DFT results

## MgRuSn (No. 107)
DFT (r2SCAN) results
atomic volume: 17.1 Å³ per atom

## Rb2MgZr2Se6 (No. 12)
r2SCAN+rVV10 results
atomic volume: 29.0 Å³ per atom

## Ba3AuIn3 (No. 12)
DFT (r2SCAN) results
atomic volume: 36.0 Å³ per atom

## La3Ni4Cu2 (No. 12)
DFT (r2SCAN) results
atomic volume: 18.6 Å³ per atom

## HfTi2Ru (Immm)
DFT (r2SCAN) results
atomic volume: 17.0 Å³ per atom

## triclinic (NH4)2Mo4O13
r2SCAN+rVV10 results
atomic volume: 10.7 Å³ per atom
measured: volume 10.98 Å³/atom (295 K, diffraction)

## Tl2ZnGeTe4 (I-42m)
r2SCAN+rVV10 results
atomic volume: 30.4 Å³ per atom

## CaGdPt2 (No. 123)
DFT (r2SCAN) results
atomic volume: 21.5 Å³ per atom

## Pt2SbTe3 (P-3m1)
r2SCAN+rVV10 results
atomic volume: 24.4 Å³ per atom

## Zr2AuAl (Pmmm)
DFT (r2SCAN) results
atomic volume: 19.3 Å³ per atom

## CrTa3S6 (P6322)
DFT (r2SCAN) results
atomic volume: 17.6 Å³ per atom

## BaCaSi (P4/nmm)
DFT (r2SCAN) results
atomic volume: 33.8 Å³ per atom

## C28H22Cl4O4 (No. 2)
r2SCAN+rVV10 results
atomic volume: 9.8 Å³ per atom

## C10H16O4 (P21)
r2SCAN+rVV10 results
atomic volume: 7.9 Å³ per atom

## Mg6PdIn2 (No. 189)
DFT (r2SCAN) results
atomic volume: 21.1 Å³ per atom

## FeNi2Cu (No. 123)
DFT (r2SCAN) results
atomic volume: 11.1 Å³ per atom